Simulation summary

According to DFT (PBEsol), hcp Nb (space group P63/mmc) has a D(E) averaged from about 0.2 eV below to about 0.2 eV above E_F of 1.353 states/eV per atom, a mean carrier speed at the Fermi energy of 4.925 10⁵ m/s and an energy relative to the P6/mmm phase of 102.0 meV per atom.
At the DFT (PBEsol) level, ZnCu (space group #166) shows a D(E) averaged from about 0.2 eV below to about 0.2 eV above E_F of 0.272 states/eV per atom and a mean carrier speed at the Fermi energy of 11.55 10⁵ m/s.
At the DFT-LDA level, VLiNCl (space group #187) shows a D(E) averaged from about 0.2 eV below to about 0.2 eV above E_F of 0.575 states/eV per atom, a degree of spin polarisation around E_F of -0.70 % and a maximum local spin moment of 0.507 μB.
At the PBE+U level, FeNa₅Ge₂O₈ (space group #5) shows a maximum local spin moment of 4.220 μB.
At the DFT (PBE) level, Ni₈GeSi₃ (space group #6) (-2.4% uniaxial strain along [001]) (remark: doubtful) shows an E(ε) − E(0) of 4.022 meV per atom.
At the DFT (PBEsol) level, ZnSnSi₂O₆ (space group #15) (+2.25% biaxial strain in the (100) plane, other dimensions held) shows a computed direct band gap of 3.278 eV.
According to DFT (PBEsol), TaHfC₂ (space group #8) has a D(E) averaged from about 0.4 eV below to about 0.4 eV above E_F of 0.254 states/eV per atom.
According to SevenNet-l3i5 (machine-learned potential), Pd₂Fe₃ (space group #123) has a volume of 13.5 Å^3/atom.
According to DFT (PBE), TiNbO₄ (space group #65) (remark: without LO-TO splitting) has a top zone-centre optical mode of 628 cm^-1.
According to GW (G0W0 from PBEsol), HfGeSi₂N₄O₂ (space group #1) has a computed direct band gap of 5.335 eV.
According to DFT (PBE), V₅Ag₃P₆ (space group #217) has a magnetization M of 0.44 μ_B/atom.
According to r2SCAN+rVV10, a sheet of TiSnS3Se (+1% biaxial strain in its plane) has an electron work function of 6.07 eV.
According to DFT (PBEsol), VNbO₅ (space group #8) (-1.2% biaxial strain in the (001) plane) (remark: doubtful) has a hole effective mass (harmonic mean over directions) of 2.082 m0.
According to DFT (PBEsol), NiFe₂ (space group #139) has a D(E) averaged from about 0.2 eV below to about 0.2 eV above E_F of 0.790 states/eV per atom, a mean carrier speed at the Fermi energy of 3.602 10⁵ m/s, a degree of spin polarisation around E_F of -13.80 % and a maximum local spin moment of 2.383 μB.
According to WC, V2MnFe (space group P4/mmm) has a D(E) averaged from about 0.2 eV below to about 0.2 eV above E_F of 0.917 states/eV per atom, a mean carrier speed at the Fermi energy of 2.486 10⁵ m/s, a degree of spin polarisation around E_F of 47.37 % and a maximum local spin moment of 0.794 μB.
According to PET-OMAD-S (machine-learned potential), IrLaP (space group #109) (-0.75% biaxial strain in the (110) plane) has a volume of 20.2 Å^3/atom.
At the PET-OMat-S+D3(BJ) (machine-learned potential) level, Ga₃InS₄ (space group #156) shows a formation energy per atom of -0.67 eV/atom.
According to DFT (PBE), CdCo3O4 (space group P3m1) has a formation energy per atom of -0.71 eV/atom.
At the PET-OMAD-S (machine-learned potential) level, CaMgW2Se8 (space group I-4) shows a C11 of 54.91 GPa, a C12 of 48.69 GPa, a C13 of 30.50 GPa, a C33 of 28.72 GPa and a C44 of 1.36 GPa.
Experiment gives GeSe (R3m) c = 10.01 Å (powder XRD). Experiment gives GeSe (orthorhombic, Pnma) a density of 5.52 g/cm³. According to DFT (PBEsol), rhombohedral GeSe (space group R3m) has a unit-cell parameter a of 3.916 Å, a cell length c of 9.816 Å, a theoretical density of 5.792 g/cc, a ⟨d_NN⟩ of 2.670 Å, a d_min(Ge–first shell) of 2.670 Å and a longest Ge bond length in the first coordination shell of 2.923 Å.
According to WC, Ce₂NAs (space group #156) has a maximum local spin moment of 1.108 μB.
At the PBE+D3(BJ) level, CuH₄BiO₄ (space group #10) shows a formation energy per atom of -0.83 eV/atom.
In the lab, unstrained Nb2SrLi2O7 (I4/mmm) shows a volume of 11.76 Å³/atom (diffraction). At the PET-OMat-S (machine-learned potential) level, Nb₂SrLi₂O₇ (space group #139) (+2% biaxial strain in the (001) plane) shows a volume of 12.5 Å^3/atom.
According to DFT (PBEsol), a nanosheet of MoO₂Br₂ has an ionization potential (IP) of 6.96 eV.
At the WC level, In₃ScO₆ (space group #146) (remark: doubtful) shows a hole effective mass (harmonic mean over directions) of 1.950 m0.
As measured, TiO2 (phase not stated) has a transverse speed of sound of 5.15 km/s (isotropic average). As measured, TiO2 (rutile, P42/mnm) has a Debye temperature of 726 K. At the LDA+U level, anatase TiO2 (space group I41/amd) shows a polycrystalline transverse sound velocity of 4.182 km/s and a Θ_D (elastic) of 620.2 K.
According to rVV10, SbBN₂ (space group #8) (on the lattice of AlBN2) has a ⟨d_NN⟩ of 1.689 Å.
At the DFT (PBE) level, TiSnPb₂O₆ (space group #25) (-0.8% biaxial strain in the (001) plane) (remark: doubtful) shows a hole effective mass (harmonic mean over directions) of 0.697 m0.
At the AM05 level, ZrTaSi (space group Pnma) shows a volume of 17.5 Å^3/atom.
At the DFT (PBEsol) level, Ir₄ZrSc (space group #216) shows a formation energy per atom of -0.70 eV/atom.
At the RPBE level, ZrSi2O6 (space group C2) (+1% uniaxial strain along [100]) shows a computed VBM–CBM gap of 5.27 eV.
According to PET-OMAD-S+D3(BJ) (machine-learned potential), SnZrBa₂O₆ (space group #225) (at 5 GPa) has a volume of 13.6 Å^3/atom.